Simulation summary

| Formula | Symmetry | System | Theory | Volume [Å³ per atom] | experiment |
|---|---|---|---|---|---|
| AsCdClMg | R3m, #160 | at 1 GPa | PET-MAD-S 1.6 (machine-learned potential) | 27.4 | - |
| Bi2Sb2Se3Te3 | R3m | - | PET-OMAD-S+D3(BJ) (machine-learned potential) | 28.1 | - |
| W2GeSi3 | Amm2 | -1.5% biaxial strain in the (100) plane | PET-OMAD-S (machine-learned potential) | 13.4 | - |
| N5NbTi4 | C2/m, #12 | -1% biaxial strain in the (010) plane | SevenNet-l3i5 (machine-learned potential) | 9.8 | - |
| CuO6Pb2W | I4/m, #87 | - | PBEsol | 12.6 | - |
| SbGaNAs | R3m | - | LDA | 19.0 | - |
| Pt7Si4 | P-6m2, #187 | - | rSCAN | 15.6 | - |
| As2HfOs2Ti | Amm2, #38 | -1% biaxial strain in the (100) plane | LDA | 15.1 | - |
| tetragonal BaO3Ti | P4mm, #99 | - | MACE-MPA-0 (machine-learned potential) | 13.4 | volume 12.86 Å³/atom (diffraction) |
| EuGaPd2 | Pnma, #62 | - | PBE+U | 20.2 | - |
| HfO4Sn | Cmmm, #65 | +1% uniaxial strain along [010] | MACE-MPA-0 (machine-learned potential) | 12.8 | - |
| ordered Ge0.25Si0.75 | Fmm2, #42 | -2% biaxial strain in the (100) plane | GFN1-xTB (tight binding) | 23.1 | - |
| 2H-CSi | P6_3mc, #186 | +0.75% biaxial strain in the (0001) plane | non-SCC DFTB (tight binding) | 10.7 | unstrained CSi (P63mc): volume 10.34 Å³/atom (diffraction) |
| kyanite (Al2O5Si) | P-1, #2 | at 1.5 GPa | rigid-ion Morse (force field) | 9.0 | Al2O5Si (P-1) at ambient pressure: volume 9.17 Å³/atom (298 K, diffraction) |
| ordered Ir2Ge0.5Si0.5 | R-3m, #166 | - | optB86b-vdW | 15.4 | - |
| ordered PbSe0.875Te0.125 | C2/m, #12 | -1% biaxial strain in the (100) plane | PBEsol | 28.6 | - |
| Sr2Ag5Zn5 | P6mm | +1% biaxial strain in the (0001) plane | PBE | 21.0 | - |
| Al3Au | Pm-3m, #221 | - | LDA | 15.8 | - |
| Cl6CsCu2Li | I-4m2, #119 | at 1.5 GPa | LDA | 20.4 | - |
| AsCuTe2 | P-4m2, #115 | - | PBEsol | 27.7 | - |
| LiMgPtSn | F-43m, #216 | - | PET-MAD-S 1.6 (machine-learned potential) | 16.6 | volume 16.36 Å³/atom (diffraction) |
| ordered Cd0.5Hg0.5Te | P3m1, #156 | - | LDA | 33.8 | - |
| Cu2HIO | Pnma, #62 | - | PBEsol | 17.2 | - |
| Bi2FeNiO6 | R3, #146 | +2.25% uniaxial strain along [0001] | SevenNet-l3i5 (machine-learned potential) | 13.0 | - |